Compound	Space group	System	Functional	Remark	Bulk modulus [GPa]	lab value
CdNi2Br6	No. 162	-	DFT-LDA	-	32	-
MoW3S7Te	No. 156	-	GFN1-xTB (tight binding)	doubtful: it relaxed to a cell whose proportions differ from the given one's by over 8%	66	-
1T-NbSe2	-	-	HSE06+D3(BJ)	-	61	NbSe2 (P63/mmc): bulk modulus = 41 GPa
NiS2	No. 164	-	rev-vdW-DF2	-	68	NiS2 (vaesite, Pa-3): bulk modulus = 109 GPa (isothermal, linear P-V fit to 4 GPa, static compression)
Sr2ZrTiN4	P4mm	-	PET-MAD-S 1.6 (machine-learned potential)	-	116	-
Sc4ZrFe5	No. 123	at a pressure of 6 GPa	r2SCAN meta-GGA	-	116	-
ScTaMo4	C2/m	-	PET-OMat-S (machine-learned potential)	-	183	-
CaLi	No. 221	-	r2SCAN meta-GGA	-	16	-
Sr2LaNbO6	C2/m	on the lattice of Ba2LaNbO6	SevenNet-l3i5+D3(BJ) (machine-learned potential)	-	93	-
Rh2AuGe	Fm-3m	on the lattice of Rh2CuGe	PBEsol+SOC	-	391	-
Cu	-	-	PET-OMat-S (machine-learned potential)	-	145	bulk modulus = 140 GPa (fcc)
Nb2GaC	No. 166	-	HSE06 hybrid DFT	-	176	-
BaSrMgH6	No. 156	-	PET-MAD-S 1.6 (machine-learned potential)	-	45	-
Li4YSc3Te8	No. 12	-	PET-OMat-S (machine-learned potential)	-	42	-
Au2AgCu2Zn2	No. 12	-	DFT (PBEsol)	-	141	-
LuCu2Al3	No. 191	-	PET-OMat-S (machine-learned potential)	-	98	-
CdO	F-43m	-	DFT (PBEsol)	-	105	CdO (halite, Fm-3m): bulk modulus = 148 GPa (static compression)
ScYAl2O6	No. 164	-	SevenNet-l3i5+D3(BJ) (machine-learned potential)	-	186	-
MoSnS2Se2	No. 12	-	rVV10	-	41	-
Co9Cu5	No. 38	-	MEAM (force field)	-	171	-
TiTa3	No. 225	-	AM05	-	186	-
CsKTl2Se4	No. 79	-	PET-MAD-S 1.6+D3(BJ) (machine-learned potential)	-	22	-
BaMoO4	I41/a	at 16 GPa	PET-MAD-S 1.6 (machine-learned potential)	-	122	BaMoO4 (scheelite, I41/a): bulk modulus = 56 GPa (high-pressure synchrotron powder X-ray diffraction)
SrCa3O4	No. 221	-	r2SCAN meta-GGA	-	110	-
NaIn2GaI4	No. 10	-	DFT (PBEsol)	-	18	-
Zr5Bi4	No. 193	-	PET-MAD-S 1.6 (machine-learned potential)	-	93	-
Pb2NbIrO6	Fm-3m	-	BLYP	-	165	-
MgCdSi2As4	No. 40	-	PET-MAD-S 1.6 (machine-learned potential)	-	58	-
V5CrFe4	No. 123	-	rVV10	doubtful	215	-
ScFe2CoC	P4/mmm	-	SevenNet-l3i5 (machine-learned potential)	doubtful: the cell is unstable against strain in DFT	223	-
ZnPbTe2	No. 123	-	optB88-vdW	-	47	-
CoPt	Amm2	-	PET-OMat-S (machine-learned potential)	-	195	-